Measurements on unstrained BN (hexagonal, P63/mmc) find a band gap of 5.96 eV (indirect). rev-vdW-DF2 predicts that hexagonal boron nitride ((0001) biaxial strain, ε_∥ = +1.5%, ε_⊥ = 0) has a computed bandgap of 3.36 eV.
DFT (PBE) gives GaAlNSb (space group No. 25) a V/N of 19.1 Å^3/atom.
PET-OMAD-S (machine-learned potential) gives Al8P3As5 (space group No. 160) ((0001) biaxial strain, ε_∥ = +2%, ε_⊥ = 0) a total energy per atom referenced to zero strain of 9.546 meV/atom and an avg. in-plane stress (+ = tension) of 3.325 GPa.
DFT (PBEsol) gives a two-dimensional crystal of BaSnO2 an average distance from each atom to its closest neighbor of 2.232 angstrom, a thickness d from the bottommost to the topmost atom of 2.470 angstrom and a length of lattice vector a of 4.387 angstrom.
As measured, CsCl (Fm-3m) has a volume of 43.24 Å³/atom (diffraction). rSCAN gives rock-salt CsCl (space group Fm-3m) a V/N of 42.8 Å^3/atom.
r2SCAN meta-GGA gives a sheet of SnO (+2.4% biaxial strain in its plane) an average distance from each atom to its closest neighbor of 2.244 angstrom, a thickness d from the bottommost to the topmost atom of 2.284 angstrom, a shortest center-to-vertex distance in the O coordination polyhedron of 2.244 angstrom and a d_max from O to its first coordination shell of 2.244 angstrom.
DFT (PBEsol) gives MgZn2O3 (space group No. 156) (P3m1 ordered phase, 17% dissimilar pairs) a D_calc of 4.737 g cm⁻³, an average distance from each atom to its closest neighbor of 1.973 angstrom, a length of lattice vector a of 3.254 angstrom and a c-axis lattice parameter of 15.52 angstrom.
DFT-LDA predicts that Mo2SeTe3 (space group P3m1) (+1.2% biaxial strain in the (0001) plane) (remark: doubtful) has an effective mass of electrons of 0.83 m_0.
DFT-LDA gives Fe3Ag (space group No. 221) (remark: doubtful) a mean Fermi velocity ⟨v_F⟩ of 2.715 10⁵ m/s.
GW (G₀W₀@PBE) predicts that SrSnZr2O6 (space group No. 123) has a computed bandgap of 3.81 eV.
PET-OMat-S (machine-learned potential) gives CaSn (space group Cmcm) (-1% uniaxial strain along [001]) a total energy per atom referenced to zero strain of 0.561 meV/atom and an axial stress under uniaxial loading (tensile positive) of -0.565 GPa.
r2SCAN+D3(BJ) predicts that BiScSb2Te6 (space group No. 160) has an effective mass of electrons of 0.20 m_0.
PET-OMat-S (machine-learned potential) gives Al7PAs6 (space group No. 160) (ε_[0001] = +1.2%, uniaxial) a V/N of 23.3 Å^3/atom.
HSE06@PBE predicts that SrHfCO (space group No. 156) has a computed bandgap of 2.28 eV.
DFT (PBEsol) predicts that Na3ZnCl5 (space group I4/mcm) has an effective mass of electrons of 0.38 m_0.
GFN1-xTB (tight binding) predicts that HfTi3O8 (space group No. 47) (ε_[010] = +0.8%, uniaxial) has a V/N of 9.8 Å^3/atom.
DFT (PBEsol) gives AlB2-type yttrium diboride (ε_[11-20] = -3%, uniaxial) (remark: without LO-TO splitting) a highest phonon wavenumber at q = 0 (without LO–TO splitting) of 690 cm⁻¹.
Measurements on Bi4Se3 (R-3m) find a = 4.27, c = 40 Å (hexagonal axes, R-3m, single crystal, X-ray diffraction). rev-vdW-DF2 gives laitakarite (Bi4Se3) a length of lattice vector a of 4.302 angstrom, a c-axis lattice parameter of 40.19 angstrom, a D_calc of 8.296 g cm⁻³ and an average distance from each atom to its closest neighbor of 2.978 angstrom.
DFT (PBE) gives LuYO3 (space group No. 156) a K_0 of 149 GPa.
r2SCAN meta-GGA gives GeSi5 (space group No. 119) ((001)-plane biaxial strain: -1.5%) a total energy per atom referenced to zero strain of 5.336 meV/atom and an avg. in-plane stress (+ = tension) of -2.823 GPa.
Experiment gives GaN (P63mc) a formation enthalpy of -160 kJ/mol. PET-OMAD-S (machine-learned potential) predicts that gallium nitride (GaN) (space group No. 187) (remark: doubtful: it includes the strain energy of another functional's geometry) has a formation enthalpy of -0.22 eV per atom.
DFT (PBEsol) gives KAgH2O2 (space group Pma2) a V/N of 11.9 Å^3/atom.
GW (G₀W₀@PBE) gives ScAlN2 (space group R-3m) (+2% biaxial strain in the (11-20) plane) a computed minimum direct band gap of 3.786 eV.
DFT (PBE) predicts that Ag2PdGe (space group No. 156) (at 5 gigapascals) (remark: doubtful: the k-mesh, or the interpolation on it, may be too coarse) has an electronic density of states near the Fermi level (within about 0.2 eV) of 0.348 states/eV per atom and a mean Fermi velocity ⟨v_F⟩ of 6.909 10⁵ m/s.